| Formula | Space group | measured | Method | Result |
|---|---|---|---|---|
| Na5Ti3O8 | F222 | - | r²SCAN | density 3.74 g/cm³; decomposition energy ΔEd (compound minus competing phases) 34 meV per atom; energy of cohesion 5.27 eV/atom |
| NaAgPb2 | Cmcm | - | r²SCAN | formation energy per atom 0.0 eV/atom |
| Li2Ni3TeO8 | C2/m | - | r²SCAN+U | atomic volume 10 Å^3/atom |
| pyrochlore Gd2Zr2O7 | - | - | r²SCAN | formation energy per atom -3.7 eV/atom |
| inverse perovskite Sr3GeO | Pnma | volume 25.73 Å³/atom (diffraction) | GGA-PBE | atomic volume 26 Å^3/atom |
| PbCoF6 | C2/m | - | r²SCAN+U | magnetic moment per atom 0.0 μ_B/atom |
| LaNi5Si3 | Cmcm | - | r²SCAN | formation energy per atom -0.7 eV/atom |
| CsTl3Cl4 | P4/mmm | - | r²SCAN+rVV10 | atomic volume 29 Å^3/atom |
| Tl2HfO2F2 | P-3m1 | - | HSE06 | calculated energy band gap 2.6 eV |
| Sr3Fe2O5 | Immm | - | r²SCAN+rVV10 | density 5.29 g/cm³; decomposition energy ΔEd (compound minus competing phases) 51 meV per atom; energy of cohesion 5.44 eV/atom |
| BaBiF6 | C222 | - | r²SCAN+rVV10 | formation energy per atom -3.0 eV/atom |
| ZrRhP | Pnma | - | r²SCAN | atomic volume 15 Å^3/atom |
| B4O4F4 | I4/mmm | - | r²SCAN0 | calculated energy band gap 9.5 eV |
| β-MoGe2 | I4/mmm | - | the RPA on formation and cohesion (on PBEsol's orbitals) | formation energy from exact exchange plus RPA correlation (EXX+RPA) -0.18 eV/atom; RPA atomization energy per atom 4.76 eV/atom |
| Eu2Ni3Si5 | Ibam | - | GGA-PBE | K0 113 GPa |
| Mg3Br4Cl2 | C2/m | - | r²SCAN+rVV10 | atomic volume 25 Å^3/atom |